Simulation summary

compound & space group & method & volume [Å³ per atom] & expt. \\
\hline
Ga2AlPAs2 & Imm2 & GFN1-xTB (tight binding) & 22.7 & - \\
Al8AsP3Sb4 & I-4m2 & PBEsol & 24.9 & - \\
ordered Hf$_{0.5}$Zr$_{0.5}$O$_2$ & Pc, No. 7 & PET-OMat-S (machine-learned potential) & 11.4 & - \\
vacancy-ordered double perovskite Cs$_2$PtI$_6$ & - & PET-MAD-S 1.6 (machine-learned potential) & 42.4 & volume = 40.73 Å³/atom (diffraction) \\
B$_4$AlSb$_2$As$_3$ & Imm2, No. 44 & PET-OMAD-S (machine-learned potential) & 16.9 & - \\
AlIn2Ga3As6 & P31m & SevenNet-l3i5+D3(BJ) (machine-learned potential) & 24.7 & - \\
GeSiN2O & Cc & PBEsol & 12.9 & - \\
CdZnO2 & P3m1 & r²SCAN+D3(BJ)-ATM & 13.8 & - \\
In$_4$AlAsP$_3$Sb & P1, No. 1 & PBEsol & 26.3 & - \\
CsCl-type CoSi & - & PBEsol & 10.5 & - \\
InPbAl$_4$ & P2/m, No. 10 & LDA & 20.1 & - \\
Ti$_3$WCu$_4$ & I4mm, No. 107 & PET-MAD-S 1.6 (machine-learned potential) & 14.0 & - \\